Calculated properties

Crystal & Space group & System & Theory & Remark & Result & expt. \\
\hline
HfZrGe$_2$O$_8$ & Pm & - & SevenNet-l3i5 (machine-learned potential) & - & bulk modulus 88 GPa & - \\
HfWCo & Fmmm & biaxial ε$_∥$ = -0.75%, (100) plane & DFT (PBEsol) & - & lattice constant a 4.949 Å; lattice constant b 8.486 Å; lattice constant c 8.574 Å; density 15.54 g/cm³; mean distance to the nearest neighbour 2.546 Å; shortest distance from Co to its first shell of neighbours 2.474 Å & - \\
GeC$_5$ & P3m1 & biaxial ε$_∥$ = +2.4%, (0001) plane & DFT (PBEsol) & - & lowest optical phonon at the zone centre (negative if imaginary) 221.8 cm⁻¹; mean electronic relative permittivity 7.412; long-wavelength refractive index (mean over directions) 2.723; birefringence (extraordinary less ordinary index) -0.045 & - \\
PbSnSeTe & P4/mmm & +3% [100] uniaxial strain & DFT (PBE) & - & calculated band gap 0.0 eV & - \\
MoSeS & P-6m2 & - & HSE06@PBE & - & calculated smallest direct gap 1.973 eV & - \\
α-CuAlCl$_4$ & - & under +3% shear between [001] and [110] & DFT (PBEsol) & without LO-TO splitting & highest zone-center phonon 500 cm⁻¹ & - \\
forsterite (Mg$_2$SiO$_4$) & Pnma & +1.6% [100] uniaxial strain & r2SCAN meta-GGA & - & hole mass (harmonic mean over directions) 2.221 m_e; energy relative to the unstrained cell 1.293 meV/atom; uniaxial stress, positive in tension 2.793 GPa & - \\
TiO$_2$ & Fd-3m & pressure: 3 GPa & DFT (PBE) & - & volume 24 Å³ per atom & TiO2 (P42/mnm) at ambient pressure: volume 10.40 Å³/atom (diffraction) \\
hexagonal diamond (C) & - & biaxial ε$_∥$ = -4.5%, (10-10) plane & PW91 & - & calculated smallest direct gap 3.971 eV & unstrained C (diamond, Fd-3m): smallest direct gap 7.02 eV (single crystal, 295 K, reflectance) \\
InGaP$_2$ & P3m1 & - & GW (G0W0 from PBE) & - & calculated band gap 1.3 eV & InGaP2 (phase not stated): band gap 1.86 eV (lattice-matched to GaAs; varies with ordering) \\
Ba3ZrSn2O9 & P4/mmm & - & r2SCAN meta-GGA & - & volume 14 Å³ per atom & - \\
Ge3Si3N8 & C2 & - & HSE06@PBE & - & calculated smallest direct gap 4.346 eV & - \\
ScGe$_2$SbTe$_5$ & P3m1 & biaxial ε$_∥$ = +2%, (0001) plane & rev-vdW-DF2 & - & strain normal to the (0001) plane -1.644 % & - \\
Cu$_2$HgSiTe$_4$ & Ama2 & - & r2SCAN+D3(BJ) & - & electron effective mass 0.07 electron masses & - \\
Cd$_2$Zn$_3$S$_5$ & R3m & biaxial ε$_∥$ = -3%, (11-20) plane & DFT (PBEsol) & - & hole mass (harmonic mean over directions) 0.420 m_e; energy relative to the unstrained cell 13.68 meV/atom; mean in-plane stress, positive in tension -3.176 GPa & - \\
LuYO$_3$ & P3m1 & -1% [11-20] uniaxial strain & AM05 & - & energy relative to the unstrained cell 0.244 meV/atom; uniaxial stress, positive in tension -0.576 GPa & - \\